DFT results

M-type LuTaO4 (space group C2/c, monoclinic)
functional: SevenNet-0 (machine-learned potential)
formation enthalpy: -3.32 eV atom⁻¹

FeCoNi2B4 (space group Pmm2), 1 + 1 superlattice
functional: SCAN
remark: doubtful: it includes the strain energy of another functional's geometry
formation enthalpy: -0.28 eV atom⁻¹

Al1 As2 Ga3 P2 (space group Cm, monoclinic)
functional: PET-OMat-S (machine-learned potential)
V/N: 22.3 Å³ per atom

Al1 B1 In2 N4 (space group P3m1, trigonal), m/n superlattice, m = 1, n = 1
functional: vdW-DF-cx
formation enthalpy: -0.29 eV atom⁻¹

B1 Sb1, two-dimensional crystal
functional: rev-vdW-DF2
conduction band minimum below the vacuum level: 4.29 eV

Co2 Rh1 Ru1 (space group P3m1, trigonal)
functional: DFT-PBE
remark: doubtful: it includes the strain energy of another functional's geometry
formation enthalpy: 0.11 eV atom⁻¹

chalcopyrite ZnGeAs2 (space group I-42d, tetragonal)
functional: DFT-PBE
V/N: 23.5 Å³ per atom
experimental value: volume 22.40 Å³/atom (diffraction)

Al1 As1 Ga1 Sb1 (space group Cm, monoclinic), m/n superlattice, m = 2, n = 2
functional: DFT-PBE
hole effective mass (harmonic mean over directions): 0.129 m_0